At the r2SCAN level, Li2PdH2 in I4/mmm shows a volume of 9.8 Å³ per atom.

According to r2SCAN+rVV10, Rh2TlP2 in I4/mmm has a volume of 19.5 Å³ per atom.

At the r2SCAN+rVV10 level, PbCuTaS4 in I-4 shows a volume of 23.0 Å³ per atom.

At the r2SCAN level, CuAu-ordered CuGaS2 in P-4m2 (spin polarisation off) shows a volume of 18.6 Å³ per atom. Experimentally, CuGaS2 (I-42d) has a volume of 18.72 Å³/atom (diffraction).

At the r2SCAN+rVV10 level, Cs3ZnCl5 in I4/mcm shows a volume of 33.1 Å³ per atom. Measurements on Cs3ZnCl5 (I4/mcm) find a volume of 34.39 Å³/atom (292 K, diffraction).

At the PBEsol level, TiNb4Sn2Si in I4/mcm shows a volume of 17.5 Å³ per atom.

According to r2SCAN, GaAl3O6 in Pna21 has a volume of 9.2 Å³ per atom.

At the r2SCAN level, Ce2NiCu in Fm-3m shows a volume of 21.4 Å³ per atom.

At the r2SCAN level, PbFCl-type NdSF shows a volume of 18.0 Å³ per atom. In the lab, it shows a volume of 17.88 Å³/atom (diffraction).

According to r2SCAN, PbSO3 in P21/m has a volume of 14.7 Å³ per atom. Experiment gives PbSO3 (P21/m) a volume of 14.77 Å³/atom (diffraction).

According to PBE, Pa3Ta in Pm-3m has a volume of 24.0 Å³ per atom.

At the r2SCAN level, NaGa2F7 in C2 shows a volume of 11.7 Å³ per atom.

At the r2SCAN level, Ni2IrZn2 in C2/m shows a volume of 12.3 Å³ per atom.

According to r2SCAN, ilmenite-type LiTaO3 in R-3 has a volume of 11.2 Å³ per atom. Experimentally, LiTaO3 (R3c) has a volume of 10.56 Å³/atom (diffraction).

According to r2SCAN+rVV10, bcc Nb has a volume of 17.9 Å³ per atom. When it is measured, the volume is 18.07 Å³/atom (diffraction).

According to r2SCAN, X2-Sc2SiO5 in C2/c has a volume of 11.7 Å³ per atom.